compound; space group; system; functional; ionization potential (IP) [eV]; measured
(11-20) wurtzite CdS surface; No. 186; 8.3 Å slab; PBEsol; 6.13; CdS (P63mc): ionisation energy 7.26 eV (photoemission)
(0001) quartz-type GeO2 surface; -; 5.7 Å slab; PBEsol; 8.15; -
(100) Ba1 Cd1 F1 P1 surface; No. 129; 6.4 Å slab; HSE06@PBE; 4.15; -
Cl4 Mn1 Zn1; -; ultrathin sheet; PBEsol; 6.39; -